Computed values

formula  symmetry  case  lab value  functional  remark  result
V2Se3Te  P3m1  -  -  PBE+D3(BJ)  -  D(E) averaged from about 0.4 eV below to about 0.4 eV above EF 0.617 states/eV per atom; DOS spin polarization near EF -5.53 %; largest local spin magnetic moment μ_spin 0.751 μ_B
Mn₃InN  No. 221  -  saturation moment per atom 0.618 μB (perovskite, ferromagnetic, per Mn atom)  revPBE  -  magnetization M 0.66 μB per atom
LiAuO₂  No. 15  -  -  DFT (PBEsol)  -  cell parameter a 10.77 Å; cell length b 3.938 Å; c-axis lattice parameter 5.310 Å; theoretical density 7.619 g/cm^3; mean nearest-neighbour distance 1.985 Å; cell angle beta (conventional cell) 114.0 degrees
Pb₃Zr₂O₇  No. 139  -  -  DFT (PBE)  -  electron effective mass 0.42 m_e
HfPtS₂Se₂  -  isolated sheet, +1.6% in-plane biaxial strain  -  SCAN  doubtful  conduction band minimum below the vacuum level 5.11 eV
MgZn3O4  P3m1  +2% biaxial strain in the (0001) plane  Mg0.25Zn0.75O (alloy, wurtzite, P63mc): band gap 3.8 eV (film, 300 K, optical absorption)  rSCAN  -  theoretical VBM–CBM gap 1.72 eV
KNiPS4  P42/mnm  +2% biaxial strain in the (001) plane  -  DFT (r2SCAN)  -  E_strained − E_unstrained 4.027 meV atom⁻¹; half-trace of the in-plane stress tensor (compression negative) 1.271 GPa
LiYAuP₂  No. 47  -  -  DFT (PBEsol)  -  D(E) averaged from about 0.2 eV below to about 0.2 eV above EF 0.433 states/eV per atom
Al₂GeSiO₇  No. 8  +1% biaxial strain parallel to (001), zero out-of-plane strain  -  DFT (PBE)  -  electron effective mass 0.44 m_e
tetragonal lead(II) titanate  -  uniaxially strained by +0.8% along [110]  unstrained PbTiO3 (P4mm): density 7.9 g/cm³ (single crystal); unstrained PbTiO3 (P4mm): a = 3.9, c = 4.151 Å (diffraction)  DFT (PBEsol)  -  cell parameter a 3.893 Å; c-axis lattice parameter 4.140 Å; theoretical density 8.022 g/cm^3; mean nearest-neighbour distance 2.004 Å; shortest Pb nearest-neighbour distance 2.516 Å; distance from Pb to its farthest first-shell neighbor 2.798 Å
ordered Sn₀.₄Si₀.₆  No. 44  -  -  GFN1-xTB (tight binding)  -  volume per atom 25.7 Å^3/atom
InGaAlP₃  No. 156  -  -  PET-OMat-S (machine-learned potential)  -  ΔHf -0.39 eV/atom